{"compound": "orthorhombic Ti3Nb3Si2", "space_group": "Pmm2", "system": "superlattice period 1 + 1", "method": "r²SCAN", "D(E) averaged from about 0.4 eV below to about 0.4 eV above E_F [states/eV per atom]": 0.828}
{"compound": "hexagonal NbMoRu2Co2", "space_group": "P-6m2", "system": "superlattice period 1 + 1", "method": "r²SCAN-L", "remark": "doubtful: the average over energy may be far from the value at the Fermi level itself, and can even change the other way", "D(E) averaged from about 0.4 eV below to about 0.4 eV above E_F [states/eV per atom]": 0.698}
{"compound": "trigonal HfSnTe4", "space_group": "P3m1", "system": "superlattice period 2 + 2", "method": "SOGGA", "formation energy from the elements [eV/atom]": -0.44}
{"compound": "cubic PdGa", "space_group": "Pm-3m", "method": "PET-OMat-S (machine-learned potential)", "average volume per atom [Å³/atom]": 15.1, "experimental value": "PdGa (P213): volume = 14.68 Å³/atom (295 K, diffraction)"}
{"compound": "orthorhombic Mn3Fe3Co2", "space_group": "Pmm2", "system": "superlattice period 1 + 1", "method": "PET-OMat-S (machine-learned potential)", "VRH shear modulus G [GPa]": 135.1, "E_Hill [GPa]": 345.5, "ω_max(Γ) of the simulation cell [cm-1]": 301.7, "VRH Poisson's ratio": 0.279, "aggregate compressional wave velocity V_P [km/s]": 6.972, "polycrystalline shear wave velocity [km/s]": 3.860}
{"compound": "monoclinic ordered Hf0.5Ti0.5V3", "space_group": "P2_1/m", "system": "superlattice period 2 + 2", "method": "HISS", "calculated electronic band gap [eV]": 0.00}
{"compound": "cubic ordered Nb3Te0.5S0.5", "space_group": "Pm-3", "system": "superlattice period 1 + 1", "method": "HSE06", "D(E) averaged from about 0.4 eV below to about 0.4 eV above E_F [states/eV per atom]": 0.449}
{"compound": "orthorhombic SnPbSb2O4Cl2", "space_group": "Amm2", "method": "LDA", "remark": "doubtful: it includes the strain energy of another functional's geometry", "formation energy from the elements [eV/atom]": -1.52}
{"compound": "monoclinic ordered Zr0.5Hf0.25Ti0.25Si", "space_group": "P2_1", "system": "superlattice period 2 + 2", "method": "r²SCAN", "density [g/cm^3]": 6.444, "mean NN distance [Å]": 2.552, "unit-cell parameter a [Å]": 6.861, "b-axis length [Å]": 5.223, "unit-cell parameter c [Å]": 7.496, "interaxial angle β in the conventional cell [°]": 90.01}
{"compound": "ZrRu2Ge2", "space_group": "I4/mmm", "method": "PET-OMAD-S (machine-learned potential)", "formation energy from the elements [eV/atom]": -0.47}
{"compound": "monoclinic ordered CuAl0.5Ga0.5Te2", "space_group": "Pc", "system": "superlattice period 2 + 2", "method": "HSE06", "average volume per atom [Å³/atom]": 27.6}
{"compound": "monoclinic MgZn3Hg2S2Se4", "space_group": "Cm", "method": "PBEsol", "average volume per atom [Å³/atom]": 23.9}